Q: What does PBEsol give for tetragonal WAl (space group I4_1/amd, #141)?
A: The volume is 15 Å³/atom.

Task: estimate the r2SCAN result for SnZrS2Te2 (space group Cm).
Answer: density of states within about 0.2 eV of the Fermi level 0.180 states/eV per atom

Q: What does revTPSS give for monoclinic CdHgZn2S4 (space group Cm, #8) (uniaxially strained by +0.75% along [010])?
A: The theoretical band gap is 1.1 eV.

Task: estimate the HISS result for tetragonal Hg2SnSiP4 (space group I-4, #82).
Answer: theoretical smallest direct gap 1.545 eV

Q: What does r2SCAN give for rhombohedral In4As3Sb (space group R3m, #160) (remark: without LO-TO splitting)?
A: The highest zone-center phonon is 219 cm-1.

Q: What does SevenNet-l3i5 (machine-learned potential) give for orthorhombic Cu2ZnSiS2Se2 (space group Fmm2, #42) (P = 4 GPa) (remark: without LO-TO splitting)?
A: The highest zone-center phonon is 463 cm-1.

Q: What does HSE06 give for tetragonal Sr3Al (space group P4/mmm, #123) (remark: doubtful: it includes the strain energy of another functional's geometry)?
A: The formation energy is 0.0 eV/atom.

Task: estimate the LDA result for trigonal AlBN2 (space group P3m1, #156) ((0001)-plane biaxial strain: +1%).
Answer: theoretical smallest direct gap 5.337 eV

Task: estimate the PBEsol result for rhombohedral Ag2PbCdCl6 (space group R3, #146).
Answer: volume 25 Å³/atom

Q: What does PBEsol give for trigonal Ca3S2Se (space group P-3m1, #164)?
A: The electron effective mass is 0.39 m_e.

Task: estimate the LDA result for monoclinic Au2Br3Cl (space group Pm, #6) (remark: doubtful: it relaxed to a cell whose proportions differ from the given one's by over 8%).
Answer: volume 25 Å³/atom

Q: What does HSE06 give for tetragonal LaIrGe3 (space group I4mm, #107)?
A: The theoretical band gap is 0.0 eV.
As measured, it has a band gap of 0 eV (a metal, no gap).

Task: estimate the HSE06 result for orthorhombic LaYMn2Co2P4 (space group C222, #21).
Answer: density of states within about 0.2 eV of the Fermi level 0.285 states/eV per atom

Q: What does DD-r2SCANH give for 4H-SiC (space group P6_3mc, #186) ((11-20)-plane biaxial strain: -1%)?
A: The theoretical smallest direct gap is 4.694 eV.
In experiments on unstrained SiC (3C, F-43m), the smallest direct gap is 6.0 eV (298 K).

Task: estimate the evGW@r2SCAN result for trigonal InGaN2 (space group P3m1, #156) (uniaxially strained by -1% along [0001]).
Answer: theoretical band gap 1.5 eV
Experimentally, In0.5Ga0.5N (alloy, wurtzite, P63mc) has a band gap of 1.75 eV (film, 295 K, optical absorption).

Q: What does PET-OMAD-S (machine-learned potential) give for hexagonal LaPd2Al3 (space group P6/mmm, #191)?
A: The elastic constant C44 is 51.05 GPa, the Poisson's ratio (Hill average) is 0.283, the longitudinal speed of sound in a polycrystal is 5.072 km/s, the transverse speed of sound in a polycrystal is 2.791 km/s and the elastic Debye temperature is 351.9 K.